CoAgAl (P3m1), +0.8% biaxial strain parallel to (0001) | EAM (force field) | average volume per atom: 15.1 Å3/atom
Sr2ZrSnO6 (I4/m), +1.5% biaxial strain parallel to (001) | HSE06@PBE | calculated band-gap energy: 5.84 eV
BiCuSeO (P4/nmm), -1% biaxial strain parallel to (110) | DFT-LDA (remark: doubtful: the gap is so narrow that the bands may be inverted) | electron band mass: 0.14 m0
MgAu2Al (P63/mmc), -1% strain applied along the [0001] axis | DFT (PBE) (remark: doubtful: the k-mesh, or the interpolation on it, may be too coarse) | density of states N(E) averaged over approximately E_F ± 0.2 eV: 0.219 states/eV per atom
PtCu (P4/mmm) | MEAM (force field) | minimum optical phonon frequency ω_min at the Γ point (imaginary modes negative): 148.5 1/cm
WSSe, 2D sheet, in-plane ε_xx = ε_yy = -1.2% | GFN1-xTB (tight binding) | calculated band-gap energy: 2.23 eV
Al3B5As8 (Cm), +2% biaxial strain parallel to (010) | r2SCAN meta-GGA | density of states N(E) averaged over approximately E_F ± 0.4 eV: 0.100 states/eV per atom | strain energy per atom: 9.445 meV/atom | direction-averaged in-plane stress σ_ip (positive for tension): 4.051 GPa
W2Mo2Se7Te (Pm) | GFN1-xTB (tight binding) (remark: doubtful: it relaxed to a cell whose proportions differ from the given one's by over 8%; without LO-TO splitting) | highest optical phonon frequency at Γ: 303 1/cm
TlInAs2 (P4/mmm) | PET-MAD-S 1.6 (machine-learned potential) | average volume per atom: 25.5 Å3/atom
cubic CsO4Cl, under uniaxial strain of +1% in the [110] direction, other dimensions fixed | PBE+D3(BJ) (remark: doubtful) | harmonic mean of the directional hole effective masses: 4.317 m0
ordered Ba0.5Sr0.5TiO3 (P4mm), -1.2% strain applied along the [100] axis | PET-OMAD-S (machine-learned potential) | average volume per atom: 12.2 Å3/atom
ThNi2H2 (P6/mmm) | MS2 | calculated band-gap energy: 0.00 eV
Hf2WVO8 (Cmmm) | SevenNet-l3i5 (machine-learned potential) | average volume per atom: 12.1 Å3/atom
bütschliite K2CaC2O6, +3% strain applied along the [1-100] axis | PBEsol+D3 | strain energy per atom: 3.458 meV/atom | uniaxial tensile stress (negative in compression): 2.787 GPa
ordered In0.125Ga0.625Sc0.25N (P-42m) | DFT (PBEsol) | electron band mass: 0.24 m0
Li2TiF6 (P42/mnm) | DFT (PBE) | average volume per atom: 11.2 Å3/atom; vs measured: volume = 10.64 Å³/atom (diffraction)
NiCu2Al (Cmmm), +1.5% biaxial strain in the (010) plane | rev-vdW-DF2 | calculated band-gap energy: 0.00 eV
SiO2 (I4/mmm) | DFT (PBEsol) | formation enthalpy: -2.86 eV/atom; vs measured: SiO2 (phase not stated): formation enthalpy = -910.9 kJ/mol, or -3.147 eV/atom (298 K)
ordered Na2S0.5Se0.5 (Amm2), in the unit cell of Ag4SSe | PW91 | electron band mass: 0.33 m0
ordered GaP0.5As0.5 (P-4m2), +1% biaxial strain parallel to (100) | DFT (PBEsol) | minimum optical phonon frequency ω_min at the Γ point (imaginary modes negative): 68.94 1/cm
InRh (Pm-3m), on the lattice of MgRh | DFT (PBEsol) | average nearest-neighbour interatomic distance: 2.671 Å | mean bond length between the In site and its 8 nearest neighbours: 2.671 Å
ilmenite TiFeO3, +6.75% shear, axes [1-100] and [0001] | PET-OMat-S (machine-learned potential) | strain energy per atom: 5.609 meV/atom | shearing stress: 2.691 GPa
manganese(II) oxide (MnO) (I-4m2), -0.75% biaxial strain parallel to (001) | DFT-LDA (remark: doubtful: the average over energy may be far from the value at the Fermi level itself, and can even change the other way) | density of states N(E) averaged over approximately E_F ± 0.4 eV: 0.118 states/eV per atom
In4Ga2P3As3 (Cm) | PET-OMat-S (machine-learned potential) | minimum optical phonon frequency ω_min at the Γ point (imaginary modes negative): 44.19 1/cm